ErMg3 [Fm-3m] by PBE → D_calc 4.11 g/cc, energy relative to the most stable decomposition products -5 meV atom⁻¹, DOS(EF) 0.53 per eV per atom
3C-barium ruthenate by r2SCAN → D_calc 7.35 g/cc, energy relative to the most stable decomposition products 28 meV atom⁻¹, cohesive energy 5.39 eV/atom
Sn3S13 [Cm] by r2SCAN → calculated band gap Eg 0.83 eV
Ca2Pd2Cd [Immm] by r2SCAN → D_calc 5.95 g/cc, energy relative to the most stable decomposition products -37 meV atom⁻¹, cohesive energy 3.36 eV/atom, DOS(EF) 0.40 per eV per atom
B6CuS2Si [C2/m] by r²SCAN+rVV10 → D_calc 3.23 g/cc, cohesive energy 5.48 eV/atom
AlMnNi4 [Cmcm] by r2SCAN → magnetic moment per atom 0.85 μ_B/atom
CoK2O3 [Cmme] by r²SCAN+U → largest atomic magnetic moment 2.85 μ_B, saturation magnetization 0.00 T, E(lowest non-FM order) − E(FM) -333 meV per magnetic atom
Ba4Cd3O4S3 [P63mc] by r²SCAN0 → bandgap calculated with the r²SCAN0 hybrid functional 4.02 eV
Ca2OSb2Yb2 [I4/mmm] by r²SCAN+rVV10 → mean atomic volume 24.6 Å³/atom
ZrOS [P213] by r2SCAN → mean atomic volume 15.6 Å³/atom; vs experiment: volume = 15.40 Å³/atom (diffraction)
CeNiSn [Pnma] by r2SCAN → ΔHf -0.63 eV/atom
LiPd [P-6m2] by PBE → ΔHf -0.44 eV/atom
AsP2Y4 [C2/c] by r2SCAN → D_calc 4.51 g/cc, energy relative to the most stable decomposition products 24 meV atom⁻¹, cohesive energy 5.30 eV/atom, DOS(EF) 0.37 per eV per atom
AuLiNa2S2 [Ibam] by an optimally tuned hybrid (PBE-based) → tuned short-range Fock exchange fraction α 35.5 %, Wannier spread Ω of the orbital used for tuning 2.17 Å²
Cs2F6GaNa [Fm-3m] by PBEsol → ΔHf -2.83 eV/atom
Ga3Ir2Y [P6/mmm] by r2SCAN → ΔHf -0.69 eV/atom
dicesium lithium hexacyanochromate(III) [Fm-3m] by r2SCAN → largest atomic magnetic moment 2.23 μ_B, saturation magnetization 0.00 T, E(lowest non-FM order) − E(FM) -2 meV per magnetic atom
CuTe2Y [Pnma] by r2SCAN → magnetic moment per atom 0.00 μ_B/atom
TiCu4Be [P63mc] by r2SCAN → bulk modulus K 158 GPa
MnAsO4·H2O [C2/c] by r2SCAN → largest atomic magnetic moment 3.26 μ_B, saturation magnetization 0.00 T, E(lowest non-FM order) − E(FM) -10 meV per magnetic atom
F6Fe3O6Sb4 [R3m] by r²SCAN+U → current spin polarization along the optimal direction 0.0 %, maximum altermagnetic splitting ΔE_max 0.00 eV, average altermagnetic spin splitting 0.000 eV
MoNb2Rh [P42/mmc] by PBE → magnetic moment per atom 0.00 μ_B/atom
Ir3Os4Ta [P-6m2] by r2SCAN → magnetic moment per atom 0.00 μ_B/atom
cubic perovskite strontium manganite, double counting: fixed, kelvin: 600 by PBEsol+DMFT at 600 K with a fixed double counting, paramagnetic → long-lived local magnetic moment (DMFT) 2.8 μ_B, instantaneous local moment from dynamical mean-field theory 3.09 μ_B